Compound, Space group, Case, Theory, Remark, Result, observed
SrSi₆, Cmcm, -, DFT (LDA), -, cell volume per atom 18.6 Å³ per atom, -
TiSnSi₈C₁₀, Pm, -, DFT (LDA), doubtful, m_h* (harmonic average over directions) 0.641 m0, -
c-Si, -, -, GFN1-xTB (tight binding), -, cell volume per atom 22.0 Å³ per atom, volume = 20.02 Å³/atom (diffraction)
PtPdSe4, P21/c, "(001) surface, 8.9 Å film", DFT-PBE, -, theoretical E_gap 0.33 eV, -
TiO₂, P4₂/nmc, -, PBE+U, -, theoretical E_gap 2.90 eV, TiO2 (phase not stated): band gap = 3.0 eV (298 K)
PbSn₄Se₅(110) surface, I4/mmm, 9.0 Å slab, DFT-r2SCAN, -, surface energy per unit area 0.21 J/m2, -
RhCo(112̄0) surface, R3̄m, 6.6 Å slab, DFT-PBE, -, mean NN distance 2.497 Å; slab thickness between the outermost nuclei 5.176 Å; separation of the closest pair of atoms 2.397 Å, -
ScGa₃Al₂N₆, Cm, "C_{N} defect (next to 2 Ga and 2 Sc), x_C = 5.56%", DFT-HSE06, doubtful, theoretical largest eigenvalue gap in the neighborhood of the Fermi level 2.097 eV, -
WSSe, Cm, "nanosheet, layer count 1", r²SCAN+D3(BJ), doubtful, ionization potential 5.49 eV, -
sulvanite-type Cu₃TaSe₄, P4̄3m, "neutral Cu_{Ta} defect, 32 atoms per supercell", LDA+U, -, total spin magnetic moment of the cell 1.997 Bohr magnetons; highest spin moment of any atom 0.198 Bohr magnetons, -
Al₂NP(112̄0) surface, P3m1, 3.5 Å slab, PW91, doubtful: it includes the strain energy of another functional's geometry, surface energy per unit area 0.48 J/m2, -
LiNbO3-type LiTaO₃(112̄0) surface, -, 7.7 Å slab, DFT-PBE, doubtful: it includes the strain energy of another functional's geometry, surface energy per unit area 1.33 J/m2, -
KNi₂S₂(101) surface, I4/mmm, 7.3 Å slab, DFT-PBE, doubtful, net magnetization 0.24 μ_B/atom, -
HfZr₂N₃(101̄0) surface, P3̄m1, 11.2 Å slab, DFT-r2SCAN, -, D(E) averaged from about 0.2 eV below to about 0.2 eV above E_F 0.337 states/eV per atom, -
orthorhombic LiInSe₂(010) surface, -, 8.6 Å slab, DFT-PBE, -, ionization potential 6.01 eV, -
Ta₃NbC₄, P4/mmm, "neutral Vac_{Ta} defect (site 2 of 2), relative to the pure elements, supercell of 32 atoms", PET-OMAD-S (machine-learned potential), -, formation energy 4.34 eV, -
CaF2-type NiSi₂(110) surface, -, 3.8 Å slab, revPBE, -, theoretical E_gap 0.00 eV, -
wurtzite BN(112̄0) surface, -, 10.2 Å slab, SCAN, -, ionization potential 6.98 eV, -
BiSbAs₂O₈, Pm, -, SevenNet-l3i5 (machine-learned potential), -, cell volume per atom 15.8 Å³ per atom, -
Cs2Pt3S4, Fmmm, -, DFT-r2SCAN, -, theoretical E_gap 1.85 eV, -
GaAlB₂N₄(112̄0) surface, P3m1, 4.3 Å slab, HSE06@PBE, -, theoretical E_gap 2.76 eV, -
HfGeO₄, Cmmm, "F_{O} defect (next to 1 Ge and 2 Hf), 25% F-doped, at a (010) biaxial strain of -0.8% (ordered structure's axes)", DFT-PBEsol, -, unit-cell parameter a 6.448 Å; cell length b 6.635 Å; c-axis lattice parameter 3.019 Å; average bond length at the dopant site (3 nearest neighbors) 2.077 Å; relative change in volume per atom -0.052 %, -
LiC6, P6/mmm, "(10-10) surface, 7.5 Å film", DFT-PBEsol, -, mean NN distance 1.485 Å; slab thickness between the outermost nuclei 6.102 Å; separation of the closest pair of atoms 1.292 Å, -
Cs2MnH6, Fm-3m, -, DFT-PBE, -, m_h* (harmonic average over directions) 2.130 m0; Voigt–Reuss–Hill shear modulus 5.59 GPa; Hill Young's modulus E_H 14.40 GPa; second-order elastic constant C11 19.53 GPa; second-order elastic constant C12 7.15 GPa; second-order elastic constant C44 5.23 GPa, -
Ba₂AlSb(010) surface, Amm2, 10.5 Å slab, DFT-PBE, -, electron work function 2.83 eV, -
BiSbSe₂Te, R3̄m, "nanosheet, N = 2 layers", DFT (LDA), -, electron affinity (EA) 5.08 eV, -
Zn₅Se₄Te, I4̄m2, "Sb_{Zn} defect (site 1 of 3), x_Sb = 20%", DFT-r2SCAN, doubtful: the cell isn't fully relaxed, total spin magnetic moment of the cell 1 Bohr magnetons; highest spin moment of any atom 0.259 Bohr magnetons, -
CuPt-ordered GaAlAs2, R3m, "(11-20) surface, 4.1 Å film", DFT-PBE, -, theoretical E_gap 1.76 eV, -
TiFe₆Ge₆, P6/mmm, "Si_{Ge} defect (site 1 of 3), x_Si = 16.7%", DFT-PBE, -, c-axis lattice parameter 8.031 Å; average bond length at the dopant site (8 nearest neighbors) 2.587 Å, -
MgAs₂O₆, C2/m, -, PET-OMat-S (machine-learned potential), -, θ_D from elastic constants 414.9 K, -
Cs₂NaAgF₆, I4/mmm, -, PET-MAD-S 1.6 (machine-learned potential), -, compression modulus 35 GPa, -
Cs₂PtC₂(112̄0) surface, P3̄m1, 11.5 Å slab, HSE06@PBE, -, theoretical lowest direct bandgap 1.895 eV, -